crystal  symmetry  case  functional  result  lab value
ordered Sn0.5Ge0.5S0.25Te0.75  R3m  -  r2SCAN  a-axis length 4.232 Å; length of lattice vector c 44.35 Å; mass density 5.775 g/cc; mean nearest-neighbour (NN) spacing 2.848 Å  -
NiSi2  Fm-3m  +3.6% biaxial strain in the (111) plane  r2SCAN  a-axis length 5.476 Å; mass density 4.657 g/cc; mean nearest-neighbour (NN) spacing 2.321 Å; minimum first-shell coordination distance d_min of Si 2.321 Å; d_max from Si to its first coordination shell 2.388 Å; strain along the (111) plane normal -2.193 %  unstrained NiSi2 (Fm-3m): density 4.83 g/cm³; unstrained NiSi2 (cubic Fm-3m): a = 5.406 Å (diffraction)
Sr2MnSnO6  I4/m  biaxially strained by +2.4% in the (001) plane  HSE06  a-axis length 5.640 Å; length of lattice vector c 7.777 Å; mass density 5.972 g/cc; mean nearest-neighbour (NN) spacing 2.065 Å; minimum first-shell coordination distance d_min of O 1.874 Å; d_max from O to its first coordination shell 2.076 Å  -
Ta3N5  Cmcm  -  PBEsol  a-axis length 3.878 Å; unit-cell edge length b 10.21 Å; length of lattice vector c 10.24 Å; mass density 10.04 g/cc; mean nearest-neighbour (NN) spacing 1.993 Å  a = 3.886, b = 10.212, c = 10.262 Å (diffraction, on the paper's own axes), density 9.85 g/cm³
ordered Hf0.25Zr0.75B  Cm  -  r2SCAN  a-axis length 7.092 Å; unit-cell edge length b 6.491 Å; length of lattice vector c 4.983 Å; mass density 7.675 g/cc; mean nearest-neighbour (NN) spacing 2.219 Å; cell angle beta (conventional cell) 110.8 °  -
antiperovskite La3InO  Pm-3m  at 1.5 GPa  r2SCAN  a-axis length 5.051 Å; mass density 7.054 g/cc; mean nearest-neighbour (NN) spacing 2.735 Å; minimum first-shell coordination distance d_min of O 2.526 Å; d_max from O to its first coordination shell 2.526 Å; relative volume variation -2.020 %  La3InO (Pm-3m) at ambient pressure: a = 5.19 Å (powder)
Ti4Co7Ni  P2/m  -  r2SCAN  a-axis length 4.653 Å; unit-cell edge length b 4.663 Å; length of lattice vector c 6.585 Å; mass density 7.702 g/cc; mean nearest-neighbour (NN) spacing 2.451 Å; cell angle beta (conventional cell) 90.20 °  -
ordered Sn0.25Si0.75  C2/m  -  r2SCAN  a-axis length 13.41 Å; unit-cell edge length b 4.045 Å; length of lattice vector c 7.003 Å; mass density 3.598 g/cc; mean nearest-neighbour (NN) spacing 2.411 Å; cell angle beta (conventional cell) 99.59 °  -
Ga3N2As  I-4m2  -  PBEsol  a-axis length 3.464 Å; length of lattice vector c 14.54 Å; mass density 5.943 g/cc; mean nearest-neighbour (NN) spacing 2.066 Å  -
TiPtS2Se2  P-3m1  at 3 gigapascals  r2SCAN+D3(BJ)  a-axis length 3.515 Å; length of lattice vector c 10.62 Å; mass density 6.797 g/cc; mean nearest-neighbour (NN) spacing 2.453 Å; minimum first-shell coordination distance d_min of Se 2.532 Å; d_max from Se to its first coordination shell 2.532 Å  -
LaYO3  P-3m1  +1% uniaxial strain along [0001]  r2SCAN  a-axis length 3.789 Å; length of lattice vector c 12.10 Å; mass density 6.088 g/cc; mean nearest-neighbour (NN) spacing 2.349 Å; minimum first-shell coordination distance d_min of La 2.305 Å; d_max from La to its first coordination shell 2.691 Å  -
Zn3SSe2  P3m1  -  r2SCAN  a-axis length 3.941 Å; length of lattice vector c 9.654 Å; mass density 4.938 g/cc; mean nearest-neighbour (NN) spacing 2.390 Å  -
PbAl2ZrO6  P-3m1  -  r2SCAN  a-axis length 3.458 Å; length of lattice vector c 11.79 Å; mass density 6.096 g/cc; mean nearest-neighbour (NN) spacing 1.928 Å  -
monoclinic CaGe2O5  -  biaxially strained by -2% in the (001) plane  r2SCAN  a-axis length 6.427 Å; unit-cell edge length b 8.611 Å; length of lattice vector c 6.910 Å; mass density 4.968 g/cc; mean nearest-neighbour (NN) spacing 1.829 Å; minimum first-shell coordination distance d_min of Ca 2.257 Å  unstrained CaGe2O5 (phase not stated): density 4.86 g/cm³
ZnCN2  R-3m  -  r2SCAN  a-axis length 3.238 Å; length of lattice vector c 14.00 Å; mass density 4.131 g/cc; mean nearest-neighbour (NN) spacing 1.462 Å; Zn–neighbour distance averaged over the 6 closest atoms 2.173 Å  -
LiTlZrF6  P312  biaxially strained by +3% in the (0001) plane  r2SCAN  a-axis length 5.577 Å; length of lattice vector c 5.848 Å; mass density 4.391 g/cc; mean nearest-neighbour (NN) spacing 2.118 Å; minimum first-shell coordination distance d_min of F 2.021 Å; d_max from F to its first coordination shell 2.094 Å  -
AgBrCl  P2_1/m  [010] axis strained uniaxially by +1%  r2SCAN+D3(BJ)  a-axis length 6.685 Å; unit-cell edge length b 3.689 Å; length of lattice vector c 6.929 Å; mass density 4.803 g/cc; mean nearest-neighbour (NN) spacing 2.519 Å; minimum first-shell coordination distance d_min of Cl 2.485 Å  -
half-Heusler YPdSb  -  -  r2SCAN  a-axis length 6.577 Å; mass density 7.403 g/cc; mean nearest-neighbour (NN) spacing 2.848 Å  a = 6.497 Å (MgAgAs type (half-Heusler))
AlSiP  P3m1  -  r2SCAN  a-axis length 3.860 Å; length of lattice vector c 9.520 Å; mass density 2.326 g/cc; mean nearest-neighbour (NN) spacing 2.335 Å; minimum first-shell coordination distance d_min of Si 2.288 Å; d_max from Si to its first coordination shell 2.474 Å  -
AgAlS2  P-4m2  -  r2SCAN  a-axis length 3.730 Å; length of lattice vector c 6.094 Å; mass density 3.898 g/cc; mean nearest-neighbour (NN) spacing 2.344 Å; Ag–neighbour distance averaged over the 4 closest atoms 2.555 Å  AgAlS2 (chalcopyrite, I-42d): density 3.94 g/cm³
galena (PbS)  -  -  PBEsol  a-axis length 5.908 Å; mass density 7.707 g/cc; mean nearest-neighbour (NN) spacing 2.954 Å; S–neighbour distance averaged over the 6 closest atoms 2.954 Å  a = 5.92 Å (NaCl type, 298 K), density 7.6 g/cm³ (cubic, 298 K)
ordered Ag2Te0.5Se2.5  I4/m  -  PBEsol  a-axis length 8.712 Å; length of lattice vector c 5.500 Å; mass density 7.589 g/cc; mean nearest-neighbour (NN) spacing 2.714 Å  -
Sc6CoNi3Zn2  I4mm  +1.6% biaxial strain in the (001) plane  r2SCAN  a-axis length 4.576 Å; length of lattice vector c 19.14 Å; mass density 5.266 g/cc; mean nearest-neighbour (NN) spacing 2.761 Å; minimum first-shell coordination distance d_min of Zn 2.862 Å; d_max from Zn to its first coordination shell 3.273 Å  -
Mg3Cd3Se2Te4  P3m1  -  HSE06  a-axis length 4.498 Å; length of lattice vector c 21.95 Å; mass density 4.657 g/cc; mean nearest-neighbour (NN) spacing 2.717 Å  -
MgZr3  P-6m2  -  r2SCAN  a-axis length 3.193 Å; length of lattice vector c 10.55 Å; mass density 5.311 g/cc; mean nearest-neighbour (NN) spacing 3.166 Å  -
Sc2GaN3  P-3m1  -  PBEsol  a-axis length 3.128 Å; length of lattice vector c 7.503 Å; mass density 5.267 g/cc; mean nearest-neighbour (NN) spacing 2.185 Å  -
AlB2N3  Cm  [100] axis strained uniaxially by -2%  r2SCAN+rVV10  a-axis length 5.614 Å; unit-cell edge length b 2.632 Å; length of lattice vector c 7.017 Å; mass density 2.974 g/cc; mean nearest-neighbour (NN) spacing 1.535 Å; minimum first-shell coordination distance d_min of Al 1.824 Å  -
AgTlSnCl5F  P1  -  r2SCAN+rVV10  a-axis length 6.273 Å; unit-cell edge length b 6.348 Å; length of lattice vector c 6.489 Å; mass density 4.494 g/cc; mean nearest-neighbour (NN) spacing 2.378 Å; minimum first-shell coordination distance d_min of Tl 2.615 Å  -
Rb2Ag2TiSe4  C222  -  r2SCAN  a-axis length 6.200 Å; unit-cell edge length b 13.80 Å; length of lattice vector c 6.159 Å; mass density 4.730 g/cc; mean nearest-neighbour (NN) spacing 2.723 Å; Ag–neighbour distance averaged over the 4 closest atoms 2.649 Å  -
Sc2S3  C2/c  -  r2SCAN  a-axis length 6.488 Å; unit-cell edge length b 10.98 Å; length of lattice vector c 6.367 Å; mass density 2.899 g/cc; mean nearest-neighbour (NN) spacing 2.544 Å; cell angle beta (conventional cell) 109.9 °  Sc2S3 (Fddd): density 2.897 g/cm³ (pycnometry)
Na2ThP2  P-3m1  +1.5% uniaxial strain along [0001]  r2SCAN  a-axis length 4.373 Å; length of lattice vector c 7.488 Å; mass density 4.551 g/cc; mean nearest-neighbour (NN) spacing 2.860 Å; minimum first-shell coordination distance d_min of P 2.837 Å; d_max from P to its first coordination shell 3.130 Å  -
SrMgZn  P4/nmm  -  r2SCAN  a-axis length 4.589 Å; length of lattice vector c 7.999 Å; mass density 3.496 g/cc; mean nearest-neighbour (NN) spacing 3.049 Å  -